Fe4Co6Pd5Pt (space group No. 2) by SevenNet-l3i5 (machine-learned potential) -> cell volume per atom 13.1 Å³/atom
MgAl (space group No. 12) by MS0 -> cell volume per atom 19.3 Å³/atom
TiMoPtSi3 (space group No. 38), +1.2% uniaxial strain along [001] by PET-OMAD-S (machine-learned potential) -> cell volume per atom 14.3 Å³/atom
BaPd4O8 (space group No. 166) by r²SCAN -> cell volume per atom 16.0 Å³/atom
Cd3Al2Se6 (space group No. 146) by HSE06 -> cell volume per atom 27.9 Å³/atom
BaIrF6 (space group R-3m), +3% uniaxial strain along [11-20] by SevenNet-0 (machine-learned potential) -> cell volume per atom 15.8 Å³/atom [measured: unstrained BaIrF6 (R-3): volume = 14.38 Å³/atom (293 K, diffraction)]
Ba2SrCaP2O (space group No. 67) by r²SCAN -> cell volume per atom 27.2 Å³/atom
Hf2ZrNi4Si4 (space group No. 71), +1% uniaxial strain along [001] by MACE-MPA-0 (machine-learned potential) -> cell volume per atom 14.3 Å³/atom
Cd3SnTe4 (space group No. 221) by r²SCAN -> cell volume per atom 29.0 Å³/atom
InGa5P2Sb4 (space group No. 156), -0.75% biaxial strain in the (0001) plane by SOGGA -> cell volume per atom 25.9 Å³/atom
Ir5InAl4 (space group P4/mmm) by r2SCAN-L -> cell volume per atom 14.3 Å³/atom
Cu5Al3 (space group No. 156) by EAM (force field) -> cell volume per atom 13.8 Å³/atom
ordered TaSi1.5Ge1.5C (space group No. 160) by PET-MAD-S 1.6 (machine-learned potential) -> cell volume per atom 16.6 Å³/atom
Rh3P2 (space group No. 115) by PBEsol -> cell volume per atom 13.6 Å³/atom
MgCu2F12 (space group No. 115), at 0.5 GPa by r2SCAN+D3(BJ) -> cell volume per atom 12.5 Å³/atom
Li2GeSe3 (space group No. 8) by MACE-MPA-0 (machine-learned potential) -> cell volume per atom 24.7 Å³/atom
Pt5Rh2Al7 (space group No. 65) by BEEF-vdW -> cell volume per atom 14.5 Å³/atom
NiAs-type scandium monotelluride (space group No. 194) by r²SCAN -> cell volume per atom 25.7 Å³/atom
HfTiMoPd (space group No. 99), +2.4% biaxial strain in the (001) plane by PBEsol -> cell volume per atom 16.9 Å³/atom
Pb4ZnS2Se3 (space group R-3m) by PBEsol -> cell volume per atom 25.1 Å³/atom
PbBPO5 (space group P3121), +2.4% biaxial strain in the (10-10) plane by PBEsol -> cell volume per atom 12.2 Å³/atom [measured: unstrained PbBPO5 (P3121): volume = 11.55 Å³/atom (diffraction)]
AgTlSiSe4 (space group No. 82) by r²SCAN -> cell volume per atom 26.5 Å³/atom
Y2Ni5Si2 (space group No. 123) by PBEsol -> cell volume per atom 14.3 Å³/atom
ZrIr2Co (space group No. 123), -1.2% biaxial strain in the (100) plane by mBEEF -> cell volume per atom 14.0 Å³/atom